1. skutterudite IrAs₃: PBEsol K_0 144 GPa; vs observed: bulk modulus = 150 GPa (skutterudite)
2. cubic HfNiF₆ (space group #225): PBE+U K_0 80 GPa
3. MnCoAlSi (space group F-43m): PBE K_0 207 GPa
4. tetragonal MnRbSb (space group #129): r²SCAN K_0 24 GPa
5. monoclinic Al₂CaC₂ (space group #10): WC K_0 100 GPa
6. tetragonal Ga₂InPAs₂ (space group #119): MACE-MPA-0 (machine-learned potential) K_0 64 GPa
7. rhombohedral SnZn₂GeO₆ (space group #146): PBE K_0 179 GPa
8. orthorhombic HfSi₂ (space group #70): PBEsol K_0 148 GPa
9. alpha-cristobalite SiO₂: rigid-ion Morse (force field) K_0 17 GPa; vs observed: bulk modulus = 16.4 GPa (single crystal, Brillouin scattering)
10. FeCo2Ni (space group P4/mmm): EAM (force field) K_0 161 GPa
11. cubic MgTe (space group #225), initial structure: rock salt: PBE+D3 K_0 50 GPa
12. hexagonal NbTaN₂ (space group #174): PET-MAD-S 1.6 (machine-learned potential) K_0 278 GPa
13. KBr (space group Fm-3m), on the lattice of KI: PBEsol K_0 5 GPa; vs observed: unstrained KBr (NaCl structure, Fm-3m): bulk modulus = 14.64 GPa (ultrasonic)
14. cubic BiPtY (space group #216): MACE-MPA-0 (machine-learned potential) K_0 86 GPa
15. SrCdO2 (space group R-3m), on the lattice of SrCaO2: SevenNet-l3i5 (machine-learned potential) K_0 84 GPa
16. rhombohedral AlGaPSb (space group #160): PET-OMat-S (machine-learned potential) K_0 58 GPa
17. bcc Na: PET-OMat-S (machine-learned potential) K_0 8 GPa; vs observed: bulk modulus = 7 GPa
18. α-Ta: PET-OMAD-S (machine-learned potential) K_0 177 GPa; vs observed: bulk modulus = 200 GPa (300 K)
19. orthorhombic Ag₂KI₃ (space group #63): SevenNet-0 (machine-learned potential) K_0 9 GPa
20. rhombohedral SnMgN₂ (space group #160): PET-OMAD-S+D3(BJ) (machine-learned potential) K_0 127 GPa
21. orthorhombic PbSi₂N₄ (space group #74): GFN1-xTB (tight binding) K_0 183 GPa
22. rhombohedral CrMnO₃ (space group #146): PET-OMat-S (machine-learned potential) K_0 174 GPa
23. rhombohedral NbZr₄N₅ (space group #166): SevenNet-l3i5 (machine-learned potential) K_0 253 GPa
24. cubic Mg₄N (space group #221): PBE+D2 K_0 77 GPa
25. cubic Ga₄AsN₃ (space group #215): PBEsol K_0 137 GPa
26. monoclinic PdCo₂VSi₂ (space group #11): SevenNet-l3i5 (machine-learned potential) K_0 190 GPa
27. CeHfN2 (space group P4/mmm): PET-OMat-S (machine-learned potential) K_0 196 GPa
28. In3GaP4 (space group P-43m): PET-OMat-S (machine-learned potential) K_0 62 GPa
29. cubic HfC (space group #225), in the unit cell of TaC: PBEsol K_0 393 GPa; vs observed: unstrained HfC (B1 NaCl, Fm-3m): bulk modulus = 242 GPa (298 K)
30. orthorhombic AlInAs₂ (space group #38): MACE-MPA-0 (machine-learned potential) K_0 72 GPa
31. hexagonal CdSe: PBE K_0 45 GPa; vs observed: bulk modulus = 55 GPa
32. LaGd3O6 (space group P3m1): MACE-MPA-0 (machine-learned potential) K_0 127 GPa